Computed values

DFT (LDA) run on hexagonal vanadium tungsten nitride VWN2 in #189 finished: computed band-gap energy = 0.00 eV
DFT (LDA) run on orthorhombic Mn2B2Si in #65, (001) biaxial strain, ε = -2.4% finished: lowest zone-center optical phonon frequency (negative if imaginary) = 196.1 1/cm
DFT (LDA) run on rhombohedral intermetallic Cu3Co in #166 finished: electronic DOS in a window of about ±0.2 eV centered on the Fermi energy = 0.812 states/eV per atom, ⟨vF⟩ = 3.288 10⁵ m/s, spin polarization around the Fermi energy = -53.02 %, highest spin moment of any atom = 1.362 μB
CHGNet 0.3.0 (machine-learned potential) run on rock-salt aluminum nitride finished: atomic volume = 8.4 Å³ per atom [experiment: AlN (P63mc): volume 10.43 Å³/atom (diffraction)]
DFT (r2SCAN) run on wurtzite AlSb in P63mc finished: computed min. direct gap = 1.380 eV [experiment: AlSb (zincblende, F-43m): smallest direct gap 2.2 eV (300 K)]
PET-OMat-S (machine-learned potential) run on marcasite iron(II) disulfide in #58, (001) biaxial strain, ε = -0.75% finished: atomic volume = 13.4 Å³ per atom [experiment: unstrained FeS2 (Pnnm): volume 13.61 Å³/atom (diffraction)]
DFT (LDA) run on monoclinic HfSe2Br2 in #12 (remark: doubtful: it includes the strain energy of another functional's geometry) finished: formation energy from the elements = -1.28 eV atom⁻¹
r2SCAN+rVV10 run on trigonal ordered Hf0.5Zr0.5STe in #156 finished: electronic DOS in a window of about ±0.2 eV centered on the Fermi energy = 0.119 states/eV per atom